Simulation summary

MS-B86bl predicts that alpha-germanium(II) telluride (space group R3m) has a theoretical max. energy gap near EF of 0.426 eV and a theoretical ε(lowest unoccupied) − ε(highest occupied) of 0.426 eV. Experiment gives it an optical gap of 0.8 eV (crystalline, approximate absorption edge, probably Burstein-shifted above the true gap).

DD-r2SCANH predicts that a neutral Te monovacancy (site 1 of 4) in Cd2BeMgTe4 (space group Cm) (48-atom host supercell) has a theoretical max. energy gap near EF of 2.699 eV and a theoretical ε(lowest unoccupied) − ε(highest occupied) of 2.699 eV.

GW (G₀W₀@r2SCAN) gives a Ga atom occupying a Nb lattice site in fergusonite lanthanum orthoniobate (space group C2/c) (1 in every 4 substituted) a theoretical max. energy gap near EF of 3.871 eV and a theoretical ε(lowest unoccupied) − ε(highest occupied) of 1.372 eV. In the lab, undoped LaNbO4 (monoclinic fergusonite, C2/c) shows a band gap of 4.35 eV (powder, UV-vis diffuse reflectance).

HSE06 hybrid DFT predicts that Cd5Hg3Se6Te2 (space group P1) has a theoretical max. energy gap near EF of 0.654 eV and a theoretical ε(lowest unoccupied) − ε(highest occupied) of 0.654 eV.

SCAN0 gives BiRhBaO6 (space group P312) (remark: doubtful) a theoretical max. energy gap near EF of 2.228 eV.

HSE06 hybrid DFT gives a Si atom occupying a Sb lattice site (site 1 of 3) in BiSn2Sb3Te8 (space group R3m) (16.7% Si doping) a theoretical max. energy gap near EF of 0.294 eV and a theoretical ε(lowest unoccupied) − ε(highest occupied) of 0.000 eV.

PBE0 predicts that an In atom occupying a Zn lattice site (site 1 of 2) in trizinc divanadate (space group Cmce) (1 in every 6 substituted) has a theoretical max. energy gap near EF of 2.933 eV, a theoretical ε(lowest unoccupied) − ε(highest occupied) of 1.043 eV, a total spin magnetic moment of the cell of 1 μ_B and a maximum local spin moment of 0.440 μ_B. When undoped Zn3V2O8 (Cmce) is measured, the band gap is 2.96 eV (powder, UV-vis absorption edge with integrating sphere).

r2SCAN meta-GGA gives Na3TeH (space group P63/mmc) a theoretical max. energy gap near EF of 3.209 eV and a theoretical ε(lowest unoccupied) − ε(highest occupied) of 3.209 eV.

r2SCAN meta-GGA gives a S atom occupying a C lattice site in 2H-carborundum (space group P63mc) (1 in every 18 substituted) a theoretical max. energy gap near EF of 2.275 eV and a theoretical ε(lowest unoccupied) − ε(highest occupied) of 0.000 eV. Experiment gives undoped SiC (2H, P63mc) a band gap of 3.2 eV.

HSE06+D3(BJ) predicts that the neutral S self-interstitial in ordered PtS0.8Se1.2 (space group P-3m1) (45-atom host supercell) has a theoretical max. energy gap near EF of 0.429 eV and a theoretical ε(lowest unoccupied) − ε(highest occupied) of 0.429 eV.

GW (G₀W₀@r2SCAN) predicts that Sn5Mg3O8 (space group Pm) has a theoretical max. energy gap near EF of 1.442 eV and a theoretical ε(lowest unoccupied) − ε(highest occupied) of 1.442 eV.

HSE06 hybrid DFT predicts that ordered Cd0.375Zn0.625Se (space group Pmm2) has a theoretical max. energy gap near EF of 1.914 eV and a theoretical ε(lowest unoccupied) − ε(highest occupied) of 1.914 eV.

HSE06 hybrid DFT gives an As atom occupying a N lattice site (site 8 of 8) in ScYN2 (space group R3m) (1 in every 24 substituted) a theoretical max. energy gap near EF of 0.705 eV and a theoretical ε(lowest unoccupied) − ε(highest occupied) of 0.705 eV.

r2SCAN+rVV10 gives a Ni atom occupying a Co lattice site in melilite-type CoBa2Si2O7 (1 in every 4 substituted) (remark: doubtful: the run may have ended in a false, metastable or unconverged electronic or spin state) a theoretical max. energy gap near EF of 1.234 eV and a theoretical ε(lowest unoccupied) − ε(highest occupied) of 0.000 eV.

DFT-LDA gives Cu3KRb2As2 (space group R-3m) a theoretical max. energy gap near EF of 1.291 eV and a theoretical ε(lowest unoccupied) − ε(highest occupied) of 1.291 eV.

DFT-LDA predicts that PtCa2O4 (space group Cmmm) has a theoretical max. energy gap near EF of 1.182 eV and a theoretical ε(lowest unoccupied) − ε(highest occupied) of 1.182 eV.